Simulation summary

| Crystal | Symmetry | System | expt. | Theory | Remark | Average volume per atom [Å³ per atom] |
|---|---|---|---|---|---|---|
| Zn2SSe | No. 156 | - | - | PBEsol | - | 20.8 |
| cadmium zinc telluride (CdZnTe2) | No. 8 | ε_biax = -1.5% in the (001) plane | - | MACE-MPA-0+D3(BJ) (machine-learned potential) | - | 31.3 |
| ZrTi2TaVN5 | No. 44 | -3% strain applied along the [001] axis | - | SevenNet-0 (machine-learned potential) | - | 10.2 |
| titanium niobium aluminum carbide (Ti3Nb3Al2C4) | No. 164 | ε_biax = +2% in the (0001) plane | - | PBEsol | - | 13.1 |
| gamma′-AlNi3 | No. 221 | - | - | MACE-MPA-0 (machine-learned potential) | - | 11.3 |
| sodium ferrite | No. 12 | ε_biax = +0.5% in the (100) plane | unstrained NaFeO2 (Pna21): volume = 13.60 Å³/atom (diffraction) | SevenNet-0+D3(BJ) (machine-learned potential) | - | 10.8 |
| sodium calcium cobalt fluoride (Na2CaCoF7) | No. 46 | - | - | PBE+U | - | 15.1 |
| trigonal Te | P3121 | +3.6% biaxial strain in the (0001) plane | unstrained Te (P3121): volume = 33.99 Å³/atom (diffraction) | PET-OMAD-S+D3(BJ) (machine-learned potential) | doubtful: it relaxed to a cell whose proportions differ from the given one's by over 8% | 29.6 |
| Cu2SSe | No. 160 | - | - | MACE-MPA-0 (machine-learned potential) | - | 19.5 |
| Li7NbO6 | R3 | - | - | PET-OMAD-S (machine-learned potential) | - | 9.2 |
| Ga2AlP2Sb | No. 156 | - | - | PET-OMat-S (machine-learned potential) | - | 23.6 |
| zinc-blende gallium(III) arsenide | No. 216 | - | volume = 22.59 Å³/atom (diffraction) | GFN1-xTB (tight binding) | - | 24.1 |
| B2 LaZn | - | - | volume = 26.37 Å³/atom (diffraction) | PBEsol+D3(BJ) | - | 23.8 |
| Li3LaPBi | No. 156 | - | - | AM05 | - | 20.7 |
| SnGeSi6 | No. 160 | 2 GPa | - | PET-MAD-S 1.6 (machine-learned potential) | - | 21.6 |
| 4H-silicon carbide | - | ε_biax = -2.4% in the (0001) plane | unstrained SiC (27-layer polytype, R3m): volume = 10.34 Å³/atom (diffraction) | PET-OMat-S+D3(BJ) (machine-learned potential) | - | 9.8 |
| Ga2AsBi | No. 115 | 0.5 GPa | - | PBEsol | - | 21.8 |
| mercury zinc sulfide (HgZnS2) | No. 8 | ε_biax = +1.6% in the (001) plane | - | PBE | - | 23.7 |
| Rb5AgTe3 | P-62m | - | - | PBEsol | - | 47.3 |
| K4SnO4 | P-1 | -1% biaxial strain in the (001) plane | unstrained K4SnO4 (P-1): volume = 19.83 Å³/atom (diffraction) | MACE-MPA-0 (machine-learned potential) | - | 20.9 |
| CaCu3Ti4O12 | Im-3 | -0.75% biaxial strain in the (001) plane | unstrained CaCu3Ti4O12 (Im-3): volume = 10.09 Å³/atom (diffraction) | SevenNet-0 (machine-learned potential) | - | 10.3 |
| magnesium tin oxide (Mg2Sn3O8) | No. 186 | - | - | PBE | - | 12.6 |
| KGdSeTe | R3m | +1.5% biaxial strain in the (0001) plane | - | MACE-MPA-0+D3(BJ) (machine-learned potential) | - | 32.4 |
| Ga4SeS3 | No. 156 | - | - | PET-OMat-S+D3(BJ) (machine-learned potential) | - | 22.2 |
| tantalum niobium vanadium oxide (TaNb2VO10) | No. 6 | - | - | r2SCAN+D3(BJ) | - | 11.9 |
| Au3CuSn4 intermetallic | No. 12 | ε_biax = -2% in the (001) plane | - | PBE | - | 22.3 |
| zinc-blende gallium(III) nitride | - | - | GaN (P63mc): volume = 11.52 Å³/atom (diffraction) | WC | - | 11.4 |
| TiCoNiSi6 | I4mm | at 6 GPa | - | PBEsol | - | 13.4 |
| fcc copper | - | - | volume = 11.81 Å³/atom (diffraction) | LDA | - | 10.9 |
| manganese iron arsenide (MnFeAs) | No. 189 | ε_biax = -1% in the (0001) plane | unstrained MnFeAs (P-62m): volume = 13.38 Å³/atom (diffraction) | PET-OMat-S (machine-learned potential) | - | 13.0 |
| TiAl2 intermetallic | No. 65 | - | volume = 16.09 Å³/atom (diffraction) | r2SCAN | - | 15.7 |
| WRhCo2 | P4/mmm | - | - | PBEsol | - | 12.2 |